Computed values

[PET-OMAD-S (machine-learned potential)] wurtzite zinc sulfide, (10-10) surface, 9.8 Å thick: E_surf = 0.5 J m-2
[LDA] GeSb2Se4 (R3m), freestanding sheet, 1L (remark: doubtful): conduction band minimum below the vacuum level = 5.7 eV
[HSE06@PBE] TaNbMo2O11 (R3m), freestanding sheet, 2-layer: calculated band gap = 4.1 eV
[PBE] alpha-lithium oxide: cell volume per atom = 8 Å³ per atom [lab value: volume 8.23 Å³/atom (diffraction)]